Calculated properties

DFT-HSE06 gives tetragonal Ga2ZnGeN4 (I-42m) a calculated lowest direct bandgap of 3.00 eV, a calculated electronic band gap Eg with SOC included of 3.00 eV, a ρ_calc of 6.10 g cm⁻³ and an energy relative to the most stable decomposition products of 9 meV/atom. As measured, Ga2ZnGeN4 (alloy, P63mc) has a band gap of 3.02 eV.

DFT-r2SCAN predicts that tetragonal Ru4Sc4Ba (I4/mmm) has a surface energy γ of the lowest-energy face in its most stable termination of 0.18 J m-2 and a work function ϕ of the energetically favoured termination of the easiest-to-form crystal face of 2.35 eV.